Ga4Al2P3As3 (P-4m2); r2SCAN+D4; energy of formation: -0.5 eV per atom
lutetium lanthanum carbide LuLaC2 (R-3m); SevenNet-l3i5 (machine-learned potential); energy of formation: 0.1 eV per atom
ZrTiZn (I4mm); N12; energy of formation: -0.1 eV per atom
strontium gold zinc silicide SrAuZnSi2 (I-4m2); OFR2; energy of formation: -0.5 eV per atom
Cu2SnS2Se (Cmc21); WC (remark: doubtful: it includes the strain energy of another functional's geometry); energy of formation: -0.3 eV per atom
scandium indium gallium nitride ScInGaN3 (P3m1); MACE-MPA-0 (machine-learned potential); energy of formation: -0.6 eV per atom
SnAu2InSb2 (P-4m2); DFT (r2SCAN); energy of formation: 0.0 eV per atom
LiKSO4 (I-4); DFT (r2SCAN); energy of formation: -2.0 eV per atom
Y-Ru-Ni compound Y3RuNi2 (P4/mmm); DFT (r2SCAN); energy of formation: -0.4 eV per atom
lanthanum tin nitride La3SnN (Imm2); DFT (LDA) (remark: doubtful: it includes the strain energy of another functional's geometry); energy of formation: -0.9 eV per atom
Zr-Ga compound Zr3Ga (Pm-3n); DFT (r2SCAN); energy of formation: -0.3 eV per atom
Ti4Pt4Ge3Si (Pmm2); WC (remark: doubtful: it includes the strain energy of another functional's geometry); energy of formation: -0.9 eV per atom
ordered Mg0.5Zn0.5GeAs2 (Pc); SG4; energy of formation: -0.1 eV per atom
C15 MgZn2 (Fd-3m); DFT (r2SCAN); energy of formation: -0.2 eV per atom [experiment: MgZn2 (P63/mmc): formation enthalpy -32.7 kJ/mol (298 K, tin solution calorimetry)]
CsRb3Mg4Bi4 (I4mm); MACE-MPA-0 (machine-learned potential); energy of formation: -0.5 eV per atom
β-zirconium monosilicide (Cmcm); DFT (r2SCAN); energy of formation: -1.0 eV per atom [experiment: ZrSi (phase not stated): formation enthalpy -155 kJ/mol, or -0.802 eV/atom (298 K)]
Nb-Mn-Pd compound Nb3Mn2Pd (P4/mmm); hybrid DFT (HSE06); energy of formation: 0.3 eV per atom
zinc carbide Zn2C (P63/mmc); DFT (LDA) (remark: doubtful: it includes the strain energy of another functional's geometry); energy of formation: 1.0 eV per atom
Zr-Pd-In compound ZrPdIn2 (P4/mmm); DFT (r2SCAN); energy of formation: -0.5 eV per atom
Sc2NS (R-3m); RPA@r2SCAN (remark: doubtful: it includes the strain energy of another functional's geometry); energy of formation: -2.1 eV per atom
Ge5Sb3 (Pm-3m); MS0; energy of formation: 0.2 eV per atom
Sc3Ru2Al (P4/mmm); DFT-PBEsol; energy of formation: -0.6 eV per atom
Ti-Ru-Al compound TiRuAl6 (P4/mmm); rMS-RPBEl; energy of formation: -0.4 eV per atom
Ta2Nb3V (R-3m); RPA@r2SCAN; energy of formation: 0.1 eV per atom